MnAl in Pm-3m by HSEsol -> net moment 1.7 μB per atom
tetragonal Lu2AsPO8 in I-4m2, tetragonal, -0.8% biaxial strain in the (100) plane by SevenNet-0+D3(BJ) (machine-learned potential) -> volume 12 Å³ per atom
Ga2Hf3C4P in R3m by PET-MAD-S 1.6 (machine-learned potential) -> energy of formation -0.3 eV per atom
monoclinic VFeP2S6 in C2, monoclinic, at 3 GPa by HSE06 (remark: doubtful: the step to a band edge, which was taken from another method's bands, may not hold here) -> calculated band gap 2.2 eV
trigonal gallium aluminum arsenide (Ga2AlAs3) in P3m1, trigonal, on the lattice of Ga2AlP3 by r2SCAN -> hole mass (harmonic mean over directions) 0.216 m_e
Rb4GaVF12 in P-3m1, +3% uniaxial strain along [0001] by r2SCAN+D3(BJ) (remark: doubtful) -> hole mass (harmonic mean over directions) 6.434 m_e
trigonal chromium molybdenum nitride (CrMoN2) in P3m1, trigonal, P3m1 order with 12% unlike pairs by PBEsol (remark: doubtful) -> density of states within about 0.4 eV of the Fermi level 0.589 states/eV per atom
monoclinic Hf5N5O2 in C2/m, monoclinic by LDA -> calculated band gap 0.0 eV
trigonal CoCuIn3 intermetallic in P3m1, trigonal by PBE -> density of states within about 0.2 eV of the Fermi level 0.399 states/eV per atom, Drude plasma energy (mean over directions) 4.092 eV, Drude plasma energy (in the basal plane) 4.480 eV, Drude plasma energy (along c) 3.175 eV, resistivity times mean free path, ρλ (mean over directions) 17.12 10⁻¹⁶ Ω m², resistivity times mean free path, ρλ (in the basal plane) 14.64 10⁻¹⁶ Ω m²
orthorhombic InAlPAs in Pmm2, orthorhombic by PBEsol -> volume 24 Å³ per atom
hcp Sc in P63/mmc by MACE-MPA-0 (machine-learned potential) -> volume 24 Å³ per atom [observed: volume 24.81 Å³/atom (diffraction)]
orthorhombic tantalum niobium phosphide (Ta3NbP4) in Pmmm, orthorhombic by PET-OMat-S (machine-learned potential) (remark: without LO-TO splitting) -> top optical phonon 377 cm⁻¹
AuCuV2S4 in P-6m2 by PBE -> density of states within about 0.2 eV of the Fermi level 0.485 states/eV per atom
trigonal indium gallium nitride (In3GaN4) in P3m1, trigonal, +1.2% biaxial strain in the (10-10) plane by PBE -> lattice constant c 11.52 Å, density 6.401 g/cm³, mean distance to the nearest neighbour 2.105 Å, shortest distance from N to its first shell of neighbours 1.966 Å, longest distance from N to its first shell of neighbours 2.221 Å, strain normal to the (10-10) plane -0.970 %
Ba2Co4Ge5 in Cmcm by PBE -> energy of formation -0.4 eV per atom
Ta2NbRu3 in P4/mmm, -1% biaxial strain in the (001) plane by PBE -> lattice constant a 3.043 Å, lattice constant c 10.33 Å, density 13.16 g/cm³, mean distance to the nearest neighbour 2.709 Å, shortest distance from Nb to its first shell of neighbours 2.861 Å, longest distance from Nb to its first shell of neighbours 3.451 Å
tetragonal strontium magnesium rhenium sulfide (Sr2MgReS6) in I4/m, tetragonal by MACE-MPA-0 (machine-learned potential) (remark: doubtful: it relaxed to a cell whose proportions differ from the given one's by over 8%) -> bulk modulus 66 GPa
Hf2Ti2TaN5 in R3m by LDA -> density of states within about 0.2 eV of the Fermi level 0.361 states/eV per atom
magnesium lead oxide (MgPbO2), two-dimensional crystal by r2SCAN -> calculated smallest direct gap 3.662 eV
matlockite PbFCl by PBEsol -> lattice constant a 4.068 Å, lattice constant c 7.193 Å, density 7.299 g/cm³, mean distance to the nearest neighbour 2.702 Å, shortest distance from Cl to its first shell of neighbours 3.061 Å, longest distance from Cl to its first shell of neighbours 3.570 Å [observed: a = 4.106, c = 7.23 Å (matlockite, 299 K, X-ray diffraction), density 7.111 g/cm³ (matlockite, calculated from cell, X-ray)]
cubic PbSrHfZrO6 in F-43m, cubic by PBE -> volume 14 Å³ per atom
orthorhombic BaTiO3 by PBE -> lowest optical phonon at the zone centre (negative if imaginary) -51.88 cm⁻¹, mean electronic relative permittivity 5.559, long-wavelength refractive index (mean over directions) 2.358 [observed: refractive index 2.395 (orthorhombic, at 589 nm, least principal value); BaTiO3 (P4mm): electronic permittivity 5.76 (approximate, square of visible refractive index 2.4)]
monoclinic SnGeSiN4 in Pm, monoclinic by MACE-MPA-0 (machine-learned potential) -> volume 13 Å³ per atom
tetragonal cesium lead mercury bromide (Cs2PbHgBr6) in P4/mmm, tetragonal by r2SCAN -> volume 39 Å³ per atom
orthorhombic LaTiNO2 in Pmma, orthorhombic, at 10 GPa by LDA -> hole mass (harmonic mean over directions) 0.371 m_e
nickel chloride (NiCl2), two-dimensional crystal, +1.2% biaxial strain in its plane by r2SCAN (remark: without LO-TO splitting) -> top optical phonon 283 cm⁻¹
orthorhombic MnFePt2 intermetallic in Pmmm, orthorhombic, +1.6% uniaxial strain along [010] by LDA -> calculated band gap 0.0 eV
NiO in Fm-3m, +1.5% biaxial strain in the (001) plane by LDA (remark: not the ground state; doubtful) -> energy relative to the unstrained cell 4.003 meV/atom, mean in-plane stress, positive in tension 4.383 GPa
trigonal ZrMoSTe3 in P3m1, trigonal by rev-vdW-DF2 (remark: doubtful) -> density of states within about 0.2 eV of the Fermi level 0.340 states/eV per atom
rhombohedral Cs2Ga2SO3 in R-3m, rhombohedral by HSE06 -> calculated band gap 3.3 eV
trigonal zirconium titanium nitride (Zr5TiN6) in P-3m1, trigonal by WC -> calculated band gap 0.0 eV
cubic PbVO3 in Pm-3m, cubic by PBE (remark: doubtful) -> spin polarisation near the Fermi level 20.30 %, largest spin moment on one atom 0.291 μB